DFT (PBEsol) gives Ru2Co4Cu (P3m1, no. 156) an a of 2.572 Å and a unit cell dimension c of 28.31 Å.

r2SCAN meta-GGA predicts that the (10-10) ZrPdSi surface (P-62m, no. 189) (17.1 Å thick layer) has a surface energy σ of 2.34 J m⁻².

HISS predicts that the (001) MnPt6Ni5 surface (P2/m, no. 10) (6.5 Å thick layer) (remark: doubtful: the cells may be in different spin or electronic states, so their differences needn't come from the stated change) has a N(E) within ~0.2 eV of EF of 0.277 states/eV per atom and a spin polarization ratio near the Fermi energy of -10.60 %.

HSE06 hybrid DFT gives the (100) surface of ScPd7As2 (I4/mmm) (4.0 Å film) a computed VBM–CBM gap of 0.00 eV.

MS-PBEl gives In_Mg (next to 2 Ag, 6 Au and 6 Mg) in Mg3Au2Ag2 (C2/m, no. 12) (on 1 of 12 sublattice sites) a substitution energy E_sub of 0.64 eV.

MGGAC gives a two-dimensional crystal of Zr2TaSnSe8 (Pm, no. 6) (1 ML) a N(E) within ~0.2 eV of EF of 0.261 states/eV per atom.

B3LYP gives Sb_Pt in PtTeCl2 (P2_1/m, no. 11) (on 1 of 8 sublattice sites) a computed gap between the highest occupied and lowest unoccupied levels of 1.053 eV, a net spin magnetisation per cell of 1 Bohr magnetons and a maximum local spin moment of 0.168 Bohr magnetons.

r2SCAN meta-GGA gives Se_Cu in 3R beta-CuCNS (R3m, no. 160) (on 1 of 16 sublattice sites) a substitution energy E_sub of 2.58 eV.

r2SCAN meta-GGA predicts that a neutral Nb vacancy (site 3 of 3) in Nb3VN4 (P3m1) (32-atom cell) has a mean outward relaxation of the nearest neighbours around the defect of -0.001 Å and a maximum host-atom displacement of 0.149 Å.

r2SCAN meta-GGA gives ZrNb5Ir2 (P-4m2, no. 115) an E_f of -0.50 eV per atom.

r²SCAN+SOC gives the (100) Pt2Pd3Zn2 surface (C2/m, no. 12) (13.1 Å thick layer) a N(E) within ~0.2 eV of EF of 0.753 states/eV per atom.

HSE06+D3 gives a two-dimensional crystal of Sb6Se2Te7 (Cm, no. 8) (N = 2 layers) (remark: doubtful) a VBM depth below vacuum of 4.91 eV.

r2SCAN meta-GGA gives Rb substituting for Na in NaMgLaWO6 (C2/m) (1 in 4) a computed maximum gap around the Fermi energy of 3.519 eV and a computed gap between the highest occupied and lowest unoccupied levels of 3.519 eV.

LAK predicts that Te substituting for P (site 2 of 5) in a sheet of AsP5 (1 in 25) has a computed maximum gap around the Fermi energy of 0.940 eV and a computed gap between the highest occupied and lowest unoccupied levels of 0.000 eV.

DFT (PBEsol) predicts that the (010) Hf2S3 surface (C2/m, no. 12) (15.9 Å thick layer) has a computed VBM–CBM gap of 0.00 eV.

SCAN+rVV10 predicts that the (10-10) Ca3ZnAl3Sn2 surface (P-62m, no. 189) (18.8 Å thick layer) (remark: doubtful: it includes the strain energy of another functional's geometry) has a surface energy σ of 0.94 J m⁻².

DFT (PBEsol) predicts that Ta substituting for Mg (4-fold site) in Mg2SiO4 (Cmc21) (1 in 12) has a net spin magnetisation per cell of 1 Bohr magnetons and a maximum local spin moment of 0.508 Bohr magnetons.

DFT (PBEsol) predicts that Sn_Zr in Hf4ZrC4N (R3m, no. 160) (on 1 of 4 sublattice sites) has a substitution energy E_sub of 5.72 eV.

DFT (PBEsol) predicts that a neutral F interstitial in CdZnGeO4 (Cm) (28-atom cell, from the pure elements) has an energy of formation of -0.59 eV.

DD-r²SCANH gives Cs_Ba (8-fold site) in tribarium silicate (Ba3SiO5) (I4/mcm, no. 140) (on 1 of 12 sublattice sites) a computed maximum gap around the Fermi energy of 3.958 eV, a computed gap between the highest occupied and lowest unoccupied levels of 1.216 eV, a net spin magnetisation per cell of 1 Bohr magnetons and a maximum local spin moment of 0.422 Bohr magnetons.

DFT (PBEsol) predicts that VAu3 (P6_3/mmc, no. 194) (remark: not the ground state) has a mean atomic volume of 16.4 Å^3/atom.

rev-vdW-DF2 gives MgPdGa (P-6m2, no. 187) (remark: doubtful) a N(E) within ~0.4 eV of EF of 0.310 states/eV per atom.

vdW-DF2 gives the (100) surface of Ca2Pb (Pnma) (14.7 Å film) a computed VBM–CBM gap of 0.21 eV. In the lab, bulk Ca2Pb (Pnma) shows a band gap of 0.46 eV (temperature dependence of resistivity).

r2SCAN meta-GGA predicts that CdMg3ZnO5 (P1, no. 1) has an E_f of -2.30 eV per atom.

r2SCAN meta-GGA predicts that Si_Ga (site 2 of 4) in ordered GaP0.125As0.875 (R3, no. 146) (on 1 of 16 sublattice sites) has a substitution energy E_sub of 1.27 eV.

r2SCAN meta-GGA gives neutral V_S in Be2Zn4SSe5 (P3m1, no. 156) (48-atom supercell, referenced to the pure elements) an energy of formation of 4.33 eV.

DFT (PBEsol) gives the (10-10) Ca2RhIn3 surface (P6_3/mmc, no. 194) (15.3 Å thick layer) a N(E) within ~0.2 eV of EF of 0.586 states/eV per atom.

DFT-LDA predicts that Si_As (next to 3 Au and 6 Ca) in CaAuAs (P31m, no. 157) (on 1 of 9 sublattice sites) has a computed gap between the highest occupied and lowest unoccupied levels of 0.000 eV.

r2SCAN meta-GGA predicts that the (10-10) Pt3Pd2Cu surface (P-3m1, no. 164) (9.4 Å thick layer) has an average nearest-neighbour interatomic distance of 2.649 Å, a film thickness measured between the outermost atomic centers of 8.451 Å and a shortest interatomic distance d_min of 2.558 Å.

r2SCAN meta-GGA predicts that InAlSe2 (P-1) has a mean atomic volume of 28.1 Å^3/atom.

HSE06 hybrid DFT predicts that the (010) CsLiPbSe2 surface (C2/m, no. 12) (9.0 Å thick layer) has a VBM depth below vacuum of 3.96 eV.

HSE06 hybrid DFT predicts that neutral V_In (3-fold site) in La3Rh2In3 (P-1, no. 2) (cell size N_atoms = 32) has a N(E) within ~0.4 eV of EF of 0.420 states/eV per atom.